Relaxed structures from a DFT study of Ir on In's site in InN (P63mc)

They can include metastable forms and reference structures, such as a clean host or a free molecule. Learned potentials proposed many of the starting structures, and made any amorphous part.

A periodic cell (In35IrN36, charge -2), relaxed in HSE06 with forces of up to 0.14 eV/Å left:
72
Lattice="10.6423 0 0 5.3212 9.2165 0 0 0 11.4437" pbc="T T T"
In 7.044 8.158 0.032
In 14.24 8.154 0.032
Ir 10.65 1.486 0.185
N 10.642 1.998 2.037
N 8.851 5.112 2.144
N 12.427 5.11 2.145
N 3.526 2.019 2.15
N 7.117 2.019 2.15
N 5.32 5.084 2.166
N 7.101 8.138 2.195
N 14.182 8.138 2.194
N 10.642 8.182 2.162
In 10.637 4.087 2.747
In 5.321 1.009 2.845
In 3.535 4.075 2.85
In 1.786 0.952 2.866
In 8.855 0.953 2.867
In 7.103 4.074 2.852
In 5.319 7.126 2.878
In 8.883 7.14 2.861
In 12.398 7.138 2.863
N 10.642 4.085 4.939
N 1.77 1.017 5.019
N 5.322 1.023 5.019
N 8.874 1.014 5.023
N 3.546 4.085 5.017
N 7.096 4.083 5.02
N 5.321 7.159 5.045
N 8.87 7.168 5.028
N 12.415 7.167 5.03
In 3.55 2.044 5.716
In 7.098 2.042 5.717
In 10.644 2.066 5.691
In 5.322 5.106 5.714
In 8.881 5.11 5.692
In 12.406 5.109 5.694
In 7.097 8.184 5.732
In 10.644 8.189 5.723
In 14.19 8.184 5.736
N 10.646 2.094 7.849
N 7.103 2.05 7.898
N 3.546 2.052 7.894
N 5.321 5.124 7.878
N 8.859 5.142 7.851
N 12.427 5.141 7.854
N 7.089 8.229 7.907
N 10.644 8.201 7.891
N 14.196 8.23 7.913
In 5.321 1.025 8.582
In 1.746 1.071 8.56
In 8.902 1.072 8.56
In 3.539 4.112 8.565
In 7.102 4.112 8.564
In 10.64 4.137 8.616
In 5.321 7.168 8.575
In 8.863 7.178 8.59
In 12.419 7.175 8.59
N 3.54 4.101 10.733
N 7.102 4.099 10.732
N 10.636 4.258 10.698
N 5.32 7.108 10.734
N 1.677 1.022 10.792
N 5.325 1.043 10.761
N 8.984 1.02 10.799
N 8.838 7.221 10.752
N 12.446 7.215 10.755
In 3.532 2.08 11.432
In 7.12 2.08 11.433
In 5.323 5.086 11.437
In 8.892 5.138 11.406
In 12.387 5.13 11.406
In 10.643 8.185 11.433

A periodic cell (In35IrN36, charge +4), relaxed in HSE06 with forces of up to 0.16 eV/Å left:
72
Lattice="10.6423 0 0 5.3212 9.2165 0 0 0 11.4437" pbc="T T T"
In 3.606 2.106 0.016
In 7.047 2.109 0.002
In 12.492 5.146 0.015
In 8.792 5.16 0.008
In 7.09 8.105 0.007
In 14.216 8.122 0.002
In 10.654 8.201 0.004
N 10.651 2.049 1.822
N 3.548 2.055 2.148
N 7.093 2.059 2.138
N 5.318 5.119 2.145
N 8.86 5.123 2.134
N 12.42 5.113 2.147
N 7.094 8.186 2.134
N 14.196 8.186 2.136
N 10.646 8.195 2.157
In 1.842 0.975 2.841
In 10.632 4.178 2.843
In 5.315 1.011 2.87
In 8.774 0.969 2.857
In 3.557 4.103 2.881
In 7.082 4.109 2.875
In 5.323 7.154 2.872
In 8.883 7.175 2.865
In 12.401 7.167 2.868
N 1.768 1.027 4.976
N 5.326 1.029 5.022
N 8.872 1.025 4.984
N 3.545 4.097 5.032
N 7.099 4.098 5.027
N 10.64 4.09 4.979
N 5.327 7.172 5.024
N 8.871 7.172 5.018
N 12.42 7.168 5.021
In 10.644 2.049 5.658
In 3.551 2.054 5.698
In 7.091 2.059 5.705
In 5.322 5.122 5.704
In 8.864 5.126 5.698
In 12.419 5.122 5.7
In 7.097 8.188 5.698
In 10.648 8.197 5.706
In 14.195 8.182 5.702
N 10.63 2.036 7.836
N 3.529 2.036 7.893
N 7.099 2.04 7.903
N 5.313 5.112 7.872
N 8.872 5.113 7.889
N 12.397 5.105 7.895
N 7.093 8.195 7.889
N 10.643 8.19 7.873
N 14.188 8.19 7.897
In 1.751 1.022 8.463
In 5.313 1.009 8.542
In 8.871 1.018 8.46
In 3.546 4.094 8.537
In 7.083 4.101 8.535
In 10.63 4.072 8.464
In 5.322 7.15 8.537
In 8.879 7.171 8.533
In 12.401 7.164 8.542
N 5.325 1.028 10.73
N 3.545 4.096 10.714
N 7.105 4.106 10.711
N 5.334 7.172 10.713
N 8.889 7.18 10.718
N 12.421 7.172 10.73
N 1.545 1.211 10.806
N 10.686 3.805 10.791
N 9.094 1.164 10.874
Ir 10.645 2.051 11.405
In 5.325 5.123 11.431

A periodic cell (In35IrN36, charge +4, net moment 2 μB), relaxed in DD-RSH-CAM:
72
Lattice="10.6423 0 0 5.3212 9.2165 0 0 0 11.4437" pbc="T T T"
In 3.612 2.108 0.02
In 7.055 2.107 0.017
In 8.799 5.148 0.019
In 12.502 5.145 0.019
In 7.085 8.116 0.019
In 14.221 8.125 0.017
In 10.651 8.197 0.018
N 10.645 2.045 1.82
N 8.863 5.119 2.149
N 12.425 5.115 2.149
N 7.094 8.185 2.149
N 3.551 2.053 2.15
N 7.095 2.057 2.151
N 5.322 5.119 2.156
N 10.647 8.192 2.171
N 14.2 8.184 2.15
In 1.857 0.974 2.851
In 5.324 1.012 2.876
In 8.783 0.972 2.856
In 3.561 4.101 2.884
In 7.086 4.104 2.886
In 10.641 4.191 2.855
In 5.325 7.154 2.883
In 8.883 7.174 2.876
In 12.409 7.172 2.875
N 1.777 1.028 4.985
N 5.33 1.03 5.031
N 8.879 1.028 4.988
N 3.553 4.098 5.036
N 7.105 4.1 5.039
N 10.649 4.096 4.989
N 5.331 7.174 5.036
N 8.876 7.171 5.032
N 12.427 7.17 5.03
In 3.56 2.056 5.709
In 7.098 2.058 5.713
In 10.649 2.05 5.657
In 5.328 5.124 5.714
In 8.869 5.127 5.711
In 12.43 5.127 5.71
In 7.102 8.188 5.708
In 10.652 8.197 5.716
In 14.201 8.188 5.711
N 10.643 2.044 7.835
N 3.54 2.039 7.902
N 7.106 2.041 7.906
N 5.324 5.117 7.883
N 8.88 5.113 7.907
N 12.409 5.112 7.904
N 7.099 8.199 7.903
N 10.646 8.19 7.885
N 14.193 8.199 7.904
In 1.76 1.03 8.463
In 8.886 1.03 8.472
In 3.557 4.098 8.546
In 7.09 4.098 8.549
In 10.646 4.074 8.464
In 5.324 7.157 8.549
In 5.324 1.011 8.552
In 8.882 7.172 8.553
In 12.41 7.172 8.553
N 5.331 1.025 10.742
N 3.554 4.097 10.722
N 7.105 4.099 10.725
N 5.331 7.172 10.726
N 8.884 7.175 10.738
N 12.423 7.173 10.741
N 1.527 1.187 10.836
N 9.113 1.167 10.838
N 10.661 3.799 10.83
Ir 10.644 2.048 11.419
In 5.329 5.123 11.44

A periodic cell (In35IrN36, charge +3, net moment 1 μB), relaxed in DD-RSH-CAM:
72
Lattice="10.6423 0 0 5.3212 9.2165 0 0 0 11.4437" pbc="T T T"
In 3.586 2.1 0.027
In 7.074 2.103 0.017
In 5.335 5.127 0.003
In 8.827 5.139 0.015
In 12.482 5.127 0.026
In 7.091 8.143 0.014
In 14.226 8.144 0.016
In 10.659 8.202 0.02
N 10.656 2.052 1.863
N 3.557 2.056 2.167
N 7.098 2.06 2.158
N 5.327 5.121 2.166
N 8.867 5.125 2.151
N 12.43 5.118 2.165
N 7.103 8.184 2.151
N 10.654 8.195 2.176
N 14.204 8.185 2.156
In 1.824 0.992 2.828
In 8.813 0.989 2.842
In 10.642 4.15 2.83
In 5.326 1.02 2.878
In 3.561 4.101 2.888
In 7.094 4.106 2.882
In 5.332 7.16 2.88
In 8.886 7.174 2.873
In 12.417 7.169 2.877
N 1.777 1.03 4.979
N 5.334 1.032 5.039
N 8.884 1.03 4.986
N 3.556 4.098 5.045
N 7.11 4.101 5.041
N 10.651 4.093 4.981
N 5.336 7.175 5.038
N 8.881 7.174 5.034
N 12.431 7.172 5.038
In 3.555 2.052 5.712
In 7.106 2.057 5.716
In 10.654 2.052 5.668
In 5.332 5.124 5.72
In 8.881 5.126 5.713
In 12.425 5.122 5.713
In 7.107 8.197 5.711
In 10.656 8.199 5.721
In 14.204 8.193 5.714
N 10.639 2.039 7.84
N 3.536 2.036 7.904
N 7.108 2.04 7.911
N 5.323 5.114 7.889
N 8.883 5.113 7.905
N 12.405 5.108 7.905
N 7.101 8.199 7.902
N 10.65 8.191 7.892
N 14.195 8.197 7.907
In 1.753 1.03 8.507
In 8.887 1.027 8.503
In 10.642 4.066 8.507
In 5.322 1.016 8.563
In 3.553 4.094 8.56
In 7.094 4.1 8.559
In 5.328 7.157 8.559
In 8.882 7.171 8.558
In 12.413 7.165 8.563
N 3.561 4.102 10.736
N 7.111 4.107 10.733
N 5.339 7.174 10.733
N 8.889 7.178 10.741
N 5.331 1.034 10.751
N 1.575 1.187 10.813
N 10.682 3.838 10.803
N 12.43 7.169 10.751
N 9.081 1.149 10.855
Ir 10.643 2.047 11.411

A periodic cell (In35IrN36, charge +2), relaxed in DD-RSH-CAM:
72
Lattice="10.6423 0 0 5.3212 9.2165 0 0 0 11.4437" pbc="T T T"
In 3.564 2.087 0.011
In 7.088 2.085 0.011
In 8.842 5.122 0.009
In 12.459 5.115 0.009
In 7.082 8.167 0.009
In 10.649 8.196 0.01
In 14.218 8.165 0.01
N 10.645 2.046 1.907
N 3.556 2.053 2.158
N 7.092 2.055 2.158
N 5.324 5.12 2.163
N 8.864 5.122 2.155
N 12.428 5.119 2.156
N 7.098 8.183 2.155
N 10.647 8.191 2.17
N 14.196 8.183 2.157
In 1.799 1.01 2.809
In 8.845 1.009 2.813
In 10.644 4.121 2.811
In 5.324 1.02 2.867
In 3.556 4.098 2.872
In 7.092 4.1 2.873
In 5.325 7.162 2.871
In 8.876 7.17 2.866
In 12.416 7.167 2.865
N 1.774 1.031 4.972
N 5.33 1.029 5.032
N 8.884 1.031 4.975
N 3.555 4.099 5.035
N 7.107 4.1 5.037
N 10.65 4.091 4.974
N 5.333 7.175 5.034
N 8.877 7.172 5.032
N 12.427 7.171 5.031
In 3.55 2.05 5.704
In 7.108 2.051 5.707
In 10.651 2.051 5.674
In 5.33 5.124 5.716
In 8.883 5.122 5.709
In 12.421 5.12 5.706
In 7.104 8.202 5.706
In 10.652 8.197 5.716
In 14.2 8.2 5.705
N 10.643 2.043 7.842
N 3.536 2.038 7.893
N 7.108 2.038 7.898
N 5.324 5.117 7.885
N 8.884 5.111 7.9
N 12.406 5.11 7.895
N 7.099 8.204 7.897
N 10.646 8.19 7.888
N 14.192 8.201 7.893
In 1.755 1.035 8.537
In 8.89 1.03 8.534
In 10.646 4.068 8.537
In 5.322 1.018 8.559
In 3.552 4.095 8.559
In 7.095 4.095 8.562
In 5.324 7.163 8.56
In 8.876 7.169 8.562
In 12.415 7.167 8.559
N 5.327 1.031 10.746
N 3.558 4.101 10.733
N 7.104 4.101 10.735
N 5.33 7.171 10.734
N 8.877 7.172 10.743
N 12.426 7.167 10.745
N 1.6 1.138 10.81
N 9.05 1.128 10.809
N 10.653 3.887 10.806
Ir 10.64 2.047 11.396
In 5.33 5.124 11.44

A periodic cell (In35IrN36, charge +1, net moment 1 μB), relaxed in DD-RSH-CAM:
72
Lattice="10.6423 0 0 5.3212 9.2165 0 0 0 11.4437" pbc="T T T"
In 3.57 2.078 0.011
In 7.096 2.086 0.012
In 5.33 5.117 0.001
In 8.843 5.126 0.014
In 12.459 5.122 0.017
In 7.089 8.16 0.006
In 10.652 8.194 0.012
In 14.227 8.164 0.012
N 10.643 2.063 1.924
N 3.556 2.055 2.161
N 7.095 2.058 2.16
N 5.324 5.119 2.166
N 8.862 5.129 2.162
N 12.43 5.128 2.165
N 7.097 8.187 2.158
N 10.649 8.196 2.174
N 14.199 8.189 2.162
In 1.798 1.013 2.813
In 8.85 1.016 2.819
In 10.644 4.132 2.819
In 5.327 1.024 2.867
In 3.555 4.101 2.873
In 7.095 4.103 2.873
In 5.326 7.161 2.868
In 8.877 7.175 2.869
In 12.419 7.174 2.87
N 1.773 1.033 4.977
N 5.333 1.033 5.034
N 8.891 1.034 4.984
N 3.555 4.099 5.039
N 7.109 4.1 5.038
N 10.652 4.092 4.983
N 5.332 7.173 5.032
N 8.88 7.174 5.034
N 12.43 7.172 5.037
In 3.552 2.051 5.709
In 7.113 2.052 5.712
In 10.655 2.056 5.692
In 5.332 5.124 5.716
In 8.885 5.123 5.712
In 12.422 5.121 5.713
In 7.104 8.201 5.706
In 10.655 8.199 5.716
In 14.205 8.202 5.71
N 3.543 2.037 7.897
N 7.117 2.038 7.902
N 10.653 2.047 7.86
N 5.326 5.115 7.886
N 8.887 5.113 7.901
N 12.408 5.112 7.902
N 7.101 8.198 7.891
N 10.65 8.192 7.886
N 14.198 8.202 7.898
In 1.765 1.023 8.548
In 8.897 1.029 8.549
In 5.329 1.017 8.563
In 3.554 4.094 8.565
In 7.098 4.097 8.565
In 10.646 4.074 8.557
In 5.329 7.159 8.565
In 8.88 7.17 8.565
In 12.418 7.17 8.565
N 5.335 1.029 10.748
N 3.553 4.096 10.737
N 7.106 4.1 10.736
N 5.333 7.162 10.736
N 8.884 7.173 10.742
N 12.43 7.173 10.748
N 1.613 1.112 10.807
N 9.058 1.122 10.816
N 10.647 3.901 10.826
Ir 10.657 2.05 11.404

A periodic cell (In35IrN36, charge -2), relaxed in DD-RSH-CAM with forces of up to 0.15 eV/Å left:
72
Lattice="10.6423 0 0 5.3212 9.2165 0 0 0 11.4437" pbc="T T T"
In 7.046 8.158 0.032
In 14.239 8.154 0.032
Ir 10.649 1.5 0.178
N 10.643 1.99 2.033
N 8.851 5.111 2.144
N 12.427 5.109 2.144
N 3.527 2.02 2.152
N 7.116 2.02 2.152
N 5.32 5.085 2.166
N 7.1 8.139 2.194
N 14.183 8.138 2.194
N 10.642 8.182 2.162
In 10.637 4.083 2.743
In 5.321 1.009 2.845
In 3.536 4.075 2.85
In 1.788 0.953 2.866
In 8.854 0.954 2.866
In 7.103 4.074 2.851
In 5.319 7.126 2.879
In 8.883 7.139 2.86
In 12.399 7.138 2.861
N 10.642 4.083 4.936
N 1.77 1.017 5.021
N 5.322 1.023 5.021
N 8.875 1.015 5.023
N 3.547 4.084 5.019
N 7.096 4.083 5.02
N 5.321 7.159 5.046
N 8.87 7.168 5.027
N 12.415 7.167 5.029
In 3.549 2.044 5.717
In 7.099 2.042 5.717
In 10.644 2.065 5.692
In 5.323 5.106 5.714
In 8.882 5.11 5.69
In 12.406 5.109 5.692
In 7.098 8.184 5.732
In 10.644 8.189 5.722
In 14.19 8.184 5.735
N 8.858 5.142 7.85
N 7.103 2.049 7.899
N 3.544 2.05 7.897
N 10.645 2.094 7.85
N 5.321 5.122 7.88
N 12.426 5.14 7.853
N 7.088 8.229 7.908
N 10.644 8.2 7.891
N 14.196 8.229 7.913
In 5.321 1.024 8.583
In 1.744 1.069 8.563
In 8.903 1.07 8.562
In 3.538 4.11 8.565
In 7.102 4.111 8.565
In 10.64 4.138 8.614
In 5.321 7.167 8.575
In 8.863 7.177 8.588
In 12.419 7.175 8.588
N 3.54 4.103 10.734
N 7.102 4.1 10.733
N 10.636 4.253 10.7
N 5.32 7.112 10.735
N 1.672 1.02 10.797
N 5.325 1.044 10.762
N 8.986 1.018 10.803
N 8.839 7.222 10.751
N 12.445 7.216 10.754
In 3.53 2.08 11.433
In 7.122 2.081 11.434
In 5.323 5.088 11.437
In 8.891 5.141 11.405
In 12.387 5.132 11.405
In 10.643 8.187 11.432

A periodic cell (In35IrN36, charge +4), relaxed in DD-RSH-CAM:
72
Lattice="10.6423 0 0 5.3212 9.2165 0 0 0 11.4437" pbc="T T T"
In 3.609 2.108 0.023
In 7.049 2.115 0.004
In 12.499 5.146 0.022
In 8.782 5.162 0.012
In 7.087 8.097 0.008
In 14.222 8.118 0.002
In 10.655 8.202 0.007
N 10.659 2.057 1.815
N 7.093 2.059 2.139
N 5.318 5.119 2.148
N 8.857 5.126 2.137
N 7.095 8.182 2.133
N 14.196 8.185 2.136
N 3.55 2.055 2.155
N 12.424 5.117 2.152
N 10.647 8.195 2.16
In 1.849 0.969 2.836
In 10.632 4.187 2.838
In 5.318 1.012 2.869
In 8.767 0.964 2.855
In 3.558 4.102 2.88
In 7.082 4.107 2.872
In 5.323 7.154 2.867
In 8.884 7.177 2.863
In 12.403 7.17 2.867
N 1.77 1.026 4.973
N 5.325 1.03 5.024
N 8.872 1.025 4.983
N 3.546 4.097 5.033
N 7.098 4.099 5.026
N 10.641 4.092 4.976
N 5.326 7.17 5.021
N 8.872 7.172 5.018
N 12.421 7.168 5.023
In 10.644 2.05 5.646
In 3.55 2.053 5.699
In 7.091 2.058 5.703
In 5.321 5.122 5.706
In 8.865 5.127 5.697
In 12.419 5.122 5.701
In 7.096 8.187 5.694
In 10.647 8.196 5.707
In 14.196 8.181 5.699
N 10.629 2.036 7.824
N 3.528 2.034 7.896
N 7.096 2.039 7.901
N 5.312 5.11 7.873
N 8.869 5.114 7.889
N 12.395 5.106 7.896
N 7.092 8.191 7.886
N 10.642 8.19 7.875
N 14.186 8.189 7.895
In 8.873 1.02 8.446
In 1.746 1.02 8.453
In 5.313 1.009 8.548
In 3.544 4.093 8.54
In 7.083 4.1 8.538
In 10.627 4.067 8.457
In 5.321 7.151 8.536
In 8.878 7.171 8.536
In 12.4 7.164 8.547
N 5.327 1.029 10.735
N 3.547 4.096 10.717
N 7.101 4.11 10.711
N 5.335 7.168 10.711
N 8.89 7.18 10.719
N 12.421 7.172 10.734
N 1.536 1.222 10.808
N 10.691 3.794 10.794
N 9.102 1.168 10.884
Ir 10.645 2.053 11.411
In 5.323 5.122 11.433
